At the r²SCAN level, BeAl2O4 [Fd-3m] shows a mean atomic volume of 8.1 A^3/atom. Measurements on BeAl2O4 (Pnma) find a volume of 8.14 Å³/atom (diffraction).
According to r²SCAN, AgZn6AlTe2S6 [Pmn2_1, no. 31] has a mean atomic volume of 22.1 A^3/atom.
According to r2SCAN+U+rVV10, the iron oxide Fe5O6 [P1, no. 1] has a mean atomic volume of 10.5 A^3/atom.
At the rev-vdW-DF2 level, silver bromide (AgBr) [P6_3/mmc, no. 194] shows a mean atomic volume of 28.6 A^3/atom. As measured, AgBr (Fm-3m) has a volume of 24.07 Å³/atom (diffraction).